Simulation summary

Formula  Space group  Case  measured  Theory  Remark  Maximum zone-center phonon frequency (no LO-TO splitting) [1/cm]
BaSnN3  Pm-3m  at a pressure of 6 GPa  -  PET-MAD-S 1.6 (machine-learned potential)  without LO-TO splitting  714
zinc-blende SiGe  -  -  Si0.5Ge0.5 (diamond-type random alloy, Fd-3m): highest zone-centre phonon = 490 cm⁻¹ (film, 300 K, Raman scattering)  LDA  without LO-TO splitting  415
CuPt-ordered Ga2PAs  -  (0001) biaxial strain, ε = +2.25%  -  RPBE  without LO-TO splitting  331
GeTi2O6  C2  -  -  PBE  without LO-TO splitting  940
Hf2Si3C5  P3m1  ε_biax = +3% in the (11-20) plane, all other strains zero  -  PBEsol  without LO-TO splitting  803
SnS  P-6m2  -  -  r2SCAN  without LO-TO splitting  110
ZrW2  Fd-3m  (001) biaxial strain, ε = -3.6%  -  EAM (force field)  without LO-TO splitting  286
Ge3Si  P-4m2  -1% uniaxial strain parallel to [001]  -  PBEsol  without LO-TO splitting  396
Al2SeS  -  two-dimensional crystal  -  LDA  without LO-TO splitting  485
Ba2ZrTiO6  Fm-3m  at 2.5 GPa  -  PBE  without LO-TO splitting  767
BaSrO4  I422  -  -  PBEsol  without LO-TO splitting  863
TiNbAl6  Cmmm  -  -  PBE  without LO-TO splitting  374
MoS2  -  two-dimensional crystal, biaxially strained in plane by -2.4%  -  PBE  without LO-TO splitting  469
alpha-Ti  P63/mmc  +5.4% shear strain between [0001] and [1-100]  -  PBE  doubtful: differences from other cells or methods may come from unequal k-meshes, smearings or other settings; without LO-TO splitting  188
Al2NP  R3m  +1% uniaxial strain along [1-100]  -  PET-MAD-S 1.6 (machine-learned potential)  without LO-TO splitting  676
GeSi7  Pmm2  -  -  GFN1-xTB (tight binding)  without LO-TO splitting  442
Ca2Ti2MnO8  C2/m  (001) biaxial strain, ε = +1%  -  PET-OMat-S (machine-learned potential)  without LO-TO splitting  649
kappa-Fe3AlC  Pm-3m  -  -  PBEsol  without LO-TO splitting  711
Ga3As2Sb  P3m1  -  -  r2SCAN  without LO-TO splitting  261
Al3As2Sb  Imm2  -  -  PBE  without LO-TO splitting  341
HgAsSe2  R-3m  -  -  PET-OMat-S (machine-learned potential)  without LO-TO splitting  180
In2GaAlO6  P-6m2  -  -  SevenNet-l3i5 (machine-learned potential)  without LO-TO splitting  678
NbMoN2  P3m1  -  -  MACE-MPA-0 (machine-learned potential)  without LO-TO splitting  476
TiWO5  I4mm  -  -  PET-MAD-S 1.6 (machine-learned potential)  without LO-TO splitting  1023
wurtzite LiCl  -  -  LiCl (Fm-3m): highest zone-centre phonon = 201 cm⁻¹ (film, far-infrared transmission)  r2SCAN  without LO-TO splitting  378
InBN2  R3m  -  -  PBE  without LO-TO splitting  1137
Cd2AsCl  P3m1  -  -  PW91  without LO-TO splitting  198
Ge4S5Te3  Cm  -  -  PET-OMat-S (machine-learned potential)  doubtful: it relaxed to a cell whose proportions differ from the given one's by over 8%; without LO-TO splitting  316
Al2PAs  P-4m2  +3.6% shear strain between [100] and [001]  -  PET-MAD-S 1.6 (machine-learned potential)  without LO-TO splitting  414
ZnTlGe  P63mc  -  -  PET-MAD-S 1.6 (machine-learned potential)  without LO-TO splitting  225
NaBrF2  R-3m  -  -  PBEsol  without LO-TO splitting  486
CdCl2  R-3m  -2% uniaxial strain parallel to [11-20]  -  PBE+D3(BJ)  without LO-TO splitting  226